[hybrid DFT (HSE06)] CrMnAl2 in P4mm, no. 99: computed energy gap = 0.00 eV
[DFT (PBEsol)] Sc2MnC2(010) surface in C2/m, no. 12, d_slab = 9.3 Å: computed energy gap = 0.00 eV
[PET-OMat-S (machine-learned potential)] ordered Ge0.5Si3Sn0.5C3 in Cm, no. 8, neutral vacant silicon site (Va_Si) (site 5 of 6), 28-atom host supercell, chemical potentials taken from the elemental phases: defect formation enthalpy ΔH_f = 0.95 eV
[PET-OMat-S (machine-learned potential)] BaAg2Ge2 in I4/mmm, no. 139: formation energy from the elements = -0.34 eV atom⁻¹
[r²SCAN+SOC] Ta5W in Cmmm, (100) surface, 13.8 Å film: computed energy gap = 0.00 eV
[HISS+SOC] Cd2SPo in I-42d: computed energy gap = 0.60 eV
[DFT (r2SCAN)] Zr3CuAl3Si2 in P31m: unit-cell edge length a = 6.739 Å, cell parameter along the c axis = 3.791 Å
[DFT (r2SCAN)] ZrPt7Si2 in I4/mmm: unit-cell edge length a = 3.991 Å, cell parameter along the c axis = 19.79 Å, mass per unit volume = 15.94 g/cc, mean nearest-neighbour (NN) spacing = 2.532 Å, minimum nearest-neighbour distance = 2.455 Å
[hybrid DFT (HSE06)] Ca2O2Cl3 in C2/m, (010) surface, 4.0 Å film: WF = 6.80 eV
[DFT (r2SCAN)] Ge4SSe3 in P21, P substituting for S, 1 in 4: computed maximum bandgap in the neighbourhood of the Fermi energy = 0.915 eV, computed energy separation between the highest filled and lowest empty states = 0.000 eV [lab value: GeS0.25Se0.75 (alloy, Pnma): band gap 1.27 eV (nanostructure, diffuse reflectance)]
[DFT (PBEsol)] Hf2FeIn in P4/mmm, no. 123: formation energy from the elements = -0.24 eV atom⁻¹
[hybrid DFT (HSE06)] Ir3Ni(100) surface in I4/mmm, no. 139, d_slab = 3.7 Å: mean density of states in a window of roughly ±0.2 eV centred on E_F = 1.083 states/eV per atom
[DFT (r2SCAN)] ordered Ga0.875Al0.125Sb in Pmm2, no. 25, neutral aluminum on the gallium site (Al_Ga) (site 2 of 5), 32-atom host supercell, chemical potentials taken from the elemental phases: defect formation enthalpy ΔH_f = -0.06 eV
[HSE03] HfZrNbN2 in R3m, B substituting for N (next to 3 Hf and 3 Zr), 25% B: mean density of states in a window of roughly ±0.4 eV centred on E_F = 0.374 states/eV per atom
[HISS] CsCo3O6(010) surface in C2/m, no. 12, d_slab = 8.4 Å: computed energy gap = 2.45 eV
[MACE-MPA-0 (machine-learned potential)] Nb2Co3Zn2 in R-3m, no. 166: single-crystal elastic constant C44 = 35.76 GPa, ν_H = 0.337, longitudinal sound velocity v_l (polycrystalline) = 5.289 km/s, polycrystalline transverse sound velocity = 2.621 km/s, elastic-constant Debye temperature T_D = 360.6 K